Crystal & Symmetry & System & observed & Functional & Remark & Result \\
\hline
Y4ScAs5 & I4/m, tetragonal & calcium atom occupying a scandium lattice site (CaSc), sublattice concentration 1/4 & - & HSE06 & - & ΔE_sub 0.94 eV \\
Pb5S2SeTe2 & C2/m, monoclinic & - & - & GAM & - & hole effective mass mh* harmonically averaged over directions 0.172 m_e \\
HfV2Ga4 & I4/mmm, tetragonal & (101) slab, d_slab = 8.0 Å & - & HSEsol & - & density of electronic states g(E) within roughly 0.2 eV on either side of the Fermi level 0.494 states/eV per atom \\
Fr2NiHF3 & Fmm2, orthorhombic & - & - & PET-MAD-S 1.6 (machine-learned potential) & - & atomic volume 24.9 A^3/atom \\
Pd5SnTe2 & - & two-dimensional crystal & - & r2SCAN & - & cell parameter a 4.054 Å; thickness t measured between outermost atomic centres 7.291 Å \\
VW2CN2 & P-6m2, hexagonal & - & - & HSE06 & - & computed energy band gap 0.00 eV \\
Mg2PdAu4Zn & P4/mmm, tetragonal & mercury atom occupying a gold lattice site (HgAu), sublattice concentration 1/16 & - & r2SCAN & - & cell parameter a 4.238 Å; lattice parameter c 7.400 Å; average bond length at the dopant site (12 nearest neighbors) 2.914 Å; ΔV/V (per-atom volumes) 0.718 % \\
AgNiSO4F & P-1, triclinic & - & - & HSEsol & - & computed largest spacing between adjacent energy levels near the Fermi level 4.622 eV; computed HOMO-LUMO gap 4.622 eV; highest spin moment of any atom 1.769 μ_B \\
ZrTiC2 & R-3m, rhombohedral & (11-20) slab, d_slab = 8.0 Å & - & PBEsol & - & work function φ 3.74 eV \\
SrNiGe3 & I4mm & (100) surface, 6.5 Å film & - & r2SCAN & - & surface energy σ 0.84 J m-2 \\
Pt5In & Cmmm, orthorhombic & (010) slab, d_slab = 6.0 Å & - & HSE06 & - & work function φ 5.52 eV \\
MnFePdNi & P3m1, trigonal & (11-20) slab, d_slab = 3.8 Å & - & PBEsol & - & surface energy σ 2.43 J m-2 \\
NaYTl2Cl6 & R-3, rhombohedral & (10-10) slab, d_slab = 8.7 Å & - & TM & - & E_vac − E_VBM 6.45 eV \\
dehydroxylated pyrophyllite (Al2Si4O11) & - & - & volume = 13.06 Å³/atom (diffraction) & r2SCAN+D3(BJ) & - & atomic volume 12.8 A^3/atom \\
rock-salt ZnO & Fm-3m, cubic & (110) slab, d_slab = 7.6 Å & ZnO (P63mc): electron affinity = 4.2 eV (approximate) & HSE03 & - & conduction band minimum below the vacuum level 4.87 eV \\
Ta2CrMn3 & R-3m, rhombohedral & zinc atom occupying a manganese lattice site (ZnMn), x_Zn = 8.33% & - & r2SCAN & doubtful & density of electronic states g(E) within roughly 0.4 eV on either side of the Fermi level 0.794 states/eV per atom; spin polarisation in the vicinity of the Fermi level 18.71 %; net magnetic moment of the simulation cell (spin only) 15.16 μ_B; highest spin moment of any atom 2.353 μ_B \\
SrZn2 & - & film with its surfaces parallel to the (10-11) planes, approx. thickness 14 Å, Eu instead of the outermost Sr & - & PBEsol & - & work function φ 2.86 eV \\
Nb8CuNi3Al12 & R-3m, rhombohedral & - & - & r2SCAN & - & formation energy from the elements -0.55 eV/atom \\
Pb2CdSTe2 & P-3m1, trigonal & (11-20) slab, d_slab = 8.7 Å & - & EV93 & - & conduction band minimum below the vacuum level 3.19 eV \\
tetragonal BaO2 & I4/mmm, tetragonal & silicon atom occupying an oxygen lattice site (SiO), sublattice concentration 1/16 & - & HSE06 & - & computed HOMO-LUMO gap 1.564 eV; net magnetic moment of the simulation cell (spin only) 2 μ_B; highest spin moment of any atom 0.181 μ_B \\
Mg4PdAu2 & R-3m & - & - & PBEsol & - & atomic volume 18.4 A^3/atom \\
Sr10TeSSe8 & Cmmm, orthorhombic & - & - & PBEsol & - & formation energy from the elements -2.03 eV/atom \\
HfZr4Zn & P4/mmm & (101) surface, 12.2 Å film & - & r2SCAN+SOC & - & work function φ 3.36 eV \\
LaRh2CoGa4 & R-3m & neutral Rh vacancy, 32-atom cell, from the pure elements & - & PBEsol & - & E_form 1.73 eV \\
ScPdCu3Ni & R3m, rhombohedral & - & - & r2SCAN & - & formation energy from the elements -0.37 eV/atom \\
In7AlP7As & Pm, monoclinic & neutral indium vacancy (VIn) (site 4 of 7), 32-site supercell, all Δμ = 0 relative to the elemental phases & - & MACE-MPA-0 (machine-learned potential) & - & E_form 3.08 eV \\
Mg2ScSbO6 & R3 & neutral Sc vacancy, 40-atom cell & - & LDA & - & net magnetic moment of the simulation cell (spin only) 2.999 μ_B; highest spin moment of any atom 0.492 μ_B \\
Ag4CuAuN2Te8 & P-4, tetragonal & - & - & r2SCAN & doubtful: the cell and its end members may not have kept one structure & enthalpy of mixing ΔH_mix from the P-421m end members Ag2CuNTe4 and Ag2AuNTe4 0.221 meV per atom \\
VMo & Fd-3m & (110) surface, 8.6 Å film & - & r2SCAN+D3(BJ)-ATM & - & surface energy σ 3.17 J m-2 \\
KCdSbCl6 & P312 & (11-20) surface, 10.3 Å film & - & PBEsol & - & computed Eg (direct) 3.192 eV \\
YCu2Si2 & - & film with its surfaces parallel to the (100) planes, thickness t ≈ 8 Å & - & HSE06 & - & work function φ 4.19 eV \\
CdZn5S4Se2 & Pm, monoclinic & - & - & BEEF-vdW & - & computed largest spacing between adjacent energy levels near the Fermi level 1.404 eV; computed HOMO-LUMO gap 1.404 eV \\